First-principles data

Q: What does PBE0@PBE give for Al2InN3 (space group Cmc21)?
A: The calculated bandgap energy is 4.1 eV.

Q: What does PBE+D3(BJ) give for SSe3Ta2 (space group P3m1) (remark: doubtful: the cell and its end members may not have kept one structure)?
A: The energy relative to the composition-weighted average of TaSe2 and TaS2 in their P-3m1 forms is 3.558 meV atom⁻¹.

In the lab, O2Ti (rutile, P42/mnm) shows a mean surface energy of 2.2 J/m² (calorimetry).
Q: What does MACE-MPA-0 (machine-learned potential) give for a (001) slab of baddeleyite-type O2Ti (space group P21/c) (slab thickness = 12.3 Å)?
A: The surface energy per unit area is 0.4 J/m².

Q: What does PET-OMat-S (machine-learned potential) give for NbSi6Ta2 (space group C222)?
A: The lowest optical phonon frequency at Γ (imaginary shown as negative) is 113.9 1/cm.

Q: What does GGA-PBEsol give for YSc4AlGaN7 (space group Cm)?
A: The electron band mass is 0.32 mₑ.

Measurements on N4Si3 (Fd-3m) find a = 7.738 Å (cubic spinel (gamma), powder, quoted from earlier experiment).
Task: estimate the GGA-PBE result for γ-N4Si3.
Answer: unit-cell edge length a 7.810 Å

Q: What does GGA-PBE give for a neutral Mo vacancy defect in MoO6W (space group P4mm) (periodic cell with 32 atoms) (remark: doubtful: the moment doesn't fit the electron count, so bands are partly filled on this k-mesh)?
A: The total spin moment m_s of the cell is 0.893 Bohr magnetons and the highest spin moment of any atom is 0.126 Bohr magnetons.

Task: estimate the rev-vdW-DF2 result for a 2D sheet of GeSe2Sn (space group Pmc21) (3-layer stack).
Answer: cleavage energy 0.6 J/m²